Computed values

- monoclinic Mn-Rh-Pt compound MnRh16Pt7 in Cm: r2SCAN calculated band gap 0.00 eV
- tetragonal KGaTe2 (potassium gallium telluride) in I-42d: DD-r2SCANH with spin-orbit coupling calculated band gap 2.45 eV
- zirconium nickel tin half-Heusler: HSE06 calculated band gap 0.59 eV [experiment: band gap 0.66 eV (half-Heusler, single crystal, ARPES)]
- orthorhombic Cs2AuPS4 in Pbcm: an optimally tuned hybrid with spin-orbit coupling calculated band gap 4.11 eV
- cubic neodymium oxide: HSE06 (remark: 4f levels left out) calculated band gap 5.12 eV [experiment: Nd2O3 (Ia-3): optical gap 4.8 eV (give or take 0.1, at an unstated temperature, by spectroscopic ellipsometry, on an epitaxial film)]
- monoclinic Ag7SeS3 in Cm: r2SCAN calculated band gap 0.00 eV
- tetragonal Mg4In2N (magnesium indium nitride) in I4_1/amd: HSE06 calculated band gap 0.00 eV
- Ba2Ni2Ir in R-3m: r2SCAN+rVV10 calculated band gap 0.00 eV
- orthorhombic lead(II) oxide: G0W0 with spin-orbit coupling calculated band gap 2.97 eV [experiment: band gap 2.7 eV (β-PbO massicot, orthorhombic)]
- monoclinic CuTaO3 (copper tantalum oxide) in C2/m: TASK calculated band gap 2.06 eV [experiment: CuTaO3 (R-3c): band gap 2.23 eV (powder, diffuse reflectance)]
- orthorhombic potassium manganate (K2MnO4) in Pnma: HSE06 calculated band gap 1.83 eV
- monoclinic WSiO5 in Cc: HSE06 calculated band gap 4.56 eV